ordered SnS0.2Te0.8 (I4/mmm) (under uniaxial strain of -1.5% in the [001] direction) was studied in PET-OMAD-S (machine-learned potential), where its strain energy Es equals 2.749 meV/atom and its uniaxial stress (+ tensile, − compressive) equals -2.040 GPa.
ordered LiTa0.5Nb0.5S3 (R3) was studied in MACE-MPA-0 (machine-learned potential), where its incompressibility equals 34 GPa.
Within rVV10, SnMo3Te8 (Pm) is found to have a calculated density of 7.070 g/cm^3, a mean distance to the closest neighbouring atom of 2.826 Å, a length of lattice vector a of 6.443 Å, a lattice parameter b of 3.617 Å, a unit-cell parameter c of 14.39 Å and a lattice parameter β (conventional cell) of 91.04 deg.
cubic scandium(III) nitride was studied in r2SCAN meta-GGA, where its volume per atom equals 11.5 Å^3/atom. When it is measured, the volume is 11.46 Å³/atom (diffraction).
Within SevenNet-0 (machine-learned potential), epsilon-FeSi (P213) (+1.6% uniaxial strain along [111], other dimensions held) is found to have a strain energy Es of 2.162 meV/atom and a uniaxial stress (+ tensile, − compressive) of 3.907 GPa.
Within HSE06 hybrid DFT, ordered PbS0.5Se0.25Te0.25 (P2/m) (-1.5% (001) biaxial strain, out-of-plane dimension fixed) is found to have a calculated minimum direct band gap of 0.462 eV.
Within MACE-MPA-0 (machine-learned potential), LuTaO4 (I-4m2) is found to have an incompressibility of 170 GPa.
Within DFT-LDA, CdHgZn3S5 (R3m) (-1.5% biaxial strain in the (11-20) plane) is found to have a calculated minimum direct band gap of 0.619 eV.